Calculated properties

crystal  space group  system  functional  remark  result  experimental value
HfSSe  R3m  +1% uniaxial strain along [1-100]  r2SCAN+D3(BJ)-ATM  -  calculated E_g^dir 0.618 eV  -
L12 PaIr3  -  ε_biax = -2.4% in the (001) plane  r2SCAN+SOC  -  atomic volume 16.3 A^3/atom  unstrained PaIr3 (Pm-3m): volume = 16.57 Å³/atom (diffraction)
Ge4SSe3  Pm  at 2 GPa  GLLB-SC  -  calculated energy gap 1.07 eV  GeS0.25Se0.75 (alloy, Pnma): band gap = 1.27 eV (nanostructure, diffuse reflectance)
CsW2Se6  Fd-3m  -  LAK  doubtful: it includes the strain energy of another functional's geometry  heat of formation -0.22 eV per atom  -